{"formula": "AgCl6KMg", "sg": "#5", "xc": "r2SCAN+rVV10 shifted to the HSE06 gap", "RI at 589 nm": 0.95}
{"formula": "As3V5", "sg": "#140", "xc": "r2SCAN + spin-orbit coupling", "MAE per unit volume [MJ/m³]": 0.10, "MAE [meV per magnetic atom]": 0.018}
{"formula": "In2La5Pt", "sg": "#55", "xc": "r²SCAN", "principal component of the electric field gradient at the platinum site [×10²¹ V/m²]": 35.5, "EFG asymmetry parameter η at the Pt site": 0.15}
{"formula": "berlinite (AlPO4)", "sg": "P3121", "case": "holes", "xc": "HSE06 + spin-orbit coupling", "remark": "The holes are so heavy that they may hop rather than move in bands, which the calculation assumes", "peak relaxation-time-normalized power factor at 300 K [×10¹⁰ W/(m K² s)]": 14, "peak relaxation-time-normalized power factor at 600 K [×10¹⁰ W/(m K² s)]": 16, "peak relaxation-time-normalized power factor at 900 K [×10¹⁰ W/(m K² s)]": 17}
{"formula": "Ba4Bi3O12Sb", "sg": "#12", "xc": "r2SCAN + spin-orbit coupling", "remark": "The undoped crystal's own electrons and holes change the coefficient by 10 μV/K or more up to 10¹⁸ per cm³ at 900 K, and the second set's often at heavier doping and lower temperature too. Those values hang on the gap, and on giving electrons and holes the same relaxation time. r2SCAN usually makes a gap too narrow. HSE06 gives these bands a gap of 1.33 eV", "intrinsic S(900 K) along the σ_max axis [μV K⁻¹]": 16}
{"formula": "palmierite (lead potassium sulfate)", "case": "vanadium at the Pb position", "xc": "DD-RSH-CAM", "ε(2+/+) − E_v [eV]": 0.99}
{"formula": "LiNbO2(0001) on Sr3BiN(110)", "xc": "r2SCAN+rVV10 with HSE06 band edges", "remark": "this method missed its lab check", "barrier height for holes going from LiNbO2 to Sr3BiN [eV]": -1.12}
{"formula": "Ir3Sm5", "sg": "#130", "xc": "r²SCAN", "E_f [eV atom⁻¹]": -0.77}
{"formula": "CdMnO6Pt", "sg": "#163", "xc": "r²SCAN", "Curie point temperature [K]": 190, "MFA critical temperature T_c [K]": 209, "Curie-Weiss temperature θ_CW [K]": 209, "energy span of the magnon dispersion [meV]": 49}
{"formula": "CoHfIr", "sg": "#74", "xc": "r2SCAN + spin-orbit coupling", "Hf orbital magnetic moment (spin quantization axis along b) [μB]": -0.026, "Ir orbital magnetic moment (spin quantization axis along b) [μB]": 0.045, "μ_orb of Hf (spins ∥ c) [μB]": -0.011, "μ_orb of Ir (spins ∥ c) [μB]": 0.032}
{"formula": "BaSrCa2Au", "sg": "P4/mmm", "xc": "r²SCAN", "total spin magnetization with SOC [μB per formula unit]": 0.01}
{"formula": "Ce3NaRb4S8", "sg": "#166", "xc": "HSE06", "highest Ce on-site moment magnitude within atom-centered spheres [μB]": 0.99}
{"formula": "B4Cr2Mo", "sg": "#71", "xc": "r2SCAN + spin-orbit coupling", "μ_orb of Mo (spins ∥ [0.83 0 1]) [μB]": -0.001, "μ_orb of Cr (spins ∥ [0.83 0 1]) [μB]": -0.003, "Cr orbital magnetic moment (spin quantization axis along b) [μB]": 0.000}
{"formula": "Ba2AuAt", "sg": "R-3m", "xc": "r2SCAN+rVV10", "magnitude of the Au quadrupole coupling constant [MHz]": 15.7, "highest Au NQR frequency [MHz]": 7.87}
{"formula": "Ni2PtSb6", "sg": "P-31m", "xc": "r²SCAN", "principal component of the electric field gradient at the platinum site [×10²¹ V/m²]": -6.86, "EFG asymmetry parameter η at the Pt site": 0.00}
{"formula": "BaCrSeO6", "sg": "C2", "xc": "r2SCAN + spin-orbit coupling", "μ_orb of Cr (spins ∥ [0.34 0.05 1]) [μB]": -0.029, "μ_orb of Cr (spins ∥ [−0.05 1 −0.10]) [μB]": -0.025}
{"formula": "NiPd7", "sg": "#225", "xc": "r²SCAN", "mean Bader basin volume V_Bader of Ni [Å³]": 11.4, "mean Bader basin volume V_Bader of Pd [Å³]": 15.0}
{"formula": "AgCu2SbS4", "sg": "I-42m", "xc": "GW (G₀W₀@HSE06)", "computed smallest direct gap [eV]": 0.86}
{"formula": "Au3Bi4La3", "sg": "#220", "case": "O_Bi", "xc": "HSE06", "ε(+/0) − E_v [eV]": 0.37, "donor ionization energy (+/0) [eV]": 0.40, "acceptor ionization energy (0/−) [eV]": 0.51, "E_c − ε(0/−) [eV]": 0.27, "ε(−/2−) − E_v [eV]": 0.62, "E_c − ε(−/2−) [eV]": 0.16}
{"formula": "bcc elemental rubidium", "xc": "BEEF-vdW", "remark": "from a calculation that gave no moduli", "C11 [GPa]": 3.2, "C12 [GPa]": 2.7, "C13 [GPa]": 2.7, "C33 [GPa]": 3.2, "C44 [GPa]": 1.9, "C66 [GPa]": 1.9, "experimental value": "C11 3.42 GPa (6 K), C12 2.44 GPa (bcc), C44 1.71 GPa (cubic, single crystal, 170 K)"}
{"formula": "calcium metavanadate (CaV2O6)", "sg": "#12", "case": "Si_V, in the growth that favours it most", "xc": "r2SCAN with HSE06 band edges", "remark": "further charges may be stable", "formation energy (charge 0, Fermi level at VBM) [eV]": 2.67, "formation energy (charge -1, Fermi level at VBM) [eV]": 4.85}
{"formula": "AuLa4LiO8", "sg": "#65", "case": "Mössbauer signal from 197Au nuclei", "xc": "r²SCAN", "Au quadrupole splitting [mm/s]": 2.51, "principal component of the electric field gradient at the gold site [×10²¹ V/m²]": 23.7, "EFG asymmetry parameter η at the Au site": 0.00}
{"formula": "Cs2Ni2US4", "sg": "C2/m", "xc": "r²SCAN", "mean Bader basin volume V_Bader of Cs [Å³]": 34.4, "mean Bader basin volume V_Bader of Ni [Å³]": 12.8, "mean Bader basin volume V_Bader of U [Å³]": 19.4, "mean Bader basin volume V_Bader of S [Å³]": 26.6}
{"formula": "NdPdZn", "sg": "#189", "xc": "r²SCAN", "CIELAB chroma": 8}
{"formula": "NiPdSr6", "sg": "#163", "xc": "r²SCAN", "magnitude of the Ni quadrupole coupling constant [MHz]": 0.175, "highest Ni NQR frequency [MHz]": 0.087, "principal component of the electric field gradient at the palladium site [×10²¹ V/m²]": 0.74, "EFG asymmetry parameter η at the Pd site": 0.00, "magnitude of the Pd quadrupole coupling constant [MHz]": 11.9, "highest Pd NQR frequency [MHz]": 3.56}
{"formula": "CaIr4Si3", "sg": "#123", "xc": "r²SCAN", "principal component of the electric field gradient at the iridium site [×10²¹ V/m²]": 7.32, "EFG asymmetry parameter η at the Ir site": 0.00}
{"formula": "Ca3Pd8Pt", "sg": "#166", "xc": "r²SCAN", "principal component of the electric field gradient at the platinum site [×10²¹ V/m²]": -20.2, "EFG asymmetry parameter η at the Pt site": 0.00}
{"formula": "Ni9Sc2Zn", "sg": "#123", "xc": "r2SCAN + spin-orbit coupling", "μ_orb of Sc (spins ∥ c) [μB]": -0.002, "orbital moment per Sc atom (M ∥ a) [μB]": -0.002}
{"formula": "NiP4Si3", "sg": "#121", "xc": "GW (G₀W₀@r2SCAN)", "computed bandgap [eV]": 0.79}
{"formula": "BaSiO3", "sg": "P212121", "case": "at 300 K", "xc": "r²SCAN", "% of heat-carrying phonon scattering from 4ph processes": 10, "percentage contribution of tunneling to thermal conductivity": 20}
{"formula": "monoclinic barium disilicate", "case": "O_i, in the growth that favours it most", "xc": "r2SCAN with HSE06 band edges", "formation energy (charge +2, Fermi level at VBM) [eV]": 0.72}
{"formula": "Fe(110)/Si3N4(10−10) (α-silicon nitride structure) stack", "xc": "r2SCAN+rVV10 with HSE06 band edges", "Schottky barrier Φ_n [eV]": 3.92}